Compound; Symmetry; Functional; Result; measured
WZ indium arsenide; -; GW (G0W0 from HSE06); calculated E_g 0.59 eV; InAs (wurtzite, P63mc): band gap 0.48 eV (nanostructure, 10 K, polarized photocurrent spectroscopy)
ZnB₂C₈N₈ (zinc tetracyanoborate); P-3m1; r2SCAN+rVV10; "shear elastic modulus 8.3 GPa; Young's modulus 22.0 GPa; transverse contraction ratio 0.33; theoretical density 1.73 g/cm³; bulk modulus 20.8 GPa; A^U 2.0"; -
ZrIn₂Se₃; P2₁/m; r2SCAN+rVV10; "single-crystal elastic constant C44 25.2 GPa; single-crystal elastic constant C55 13.4 GPa; single-crystal elastic constant C66 5.2 GPa; single-crystal elastic constant C15 5.3 GPa; single-crystal elastic constant C25 -0.7 GPa; single-crystal elastic constant C35 6.7 GPa"; -
Tb5S7; C2/m; DFT (r2SCAN); "bare intraband plasma frequency ħω_p 2.19 eV; minimum unscreened plasma energy over polarizations 0.97 eV; lowest plasmon excitation energy 1.25 eV; transparency bandwidth above the plasmon resonance 0.23 eV; α_s (opaque sample) 77 %; daylight transmittance of a 10 nm film 88 %"; -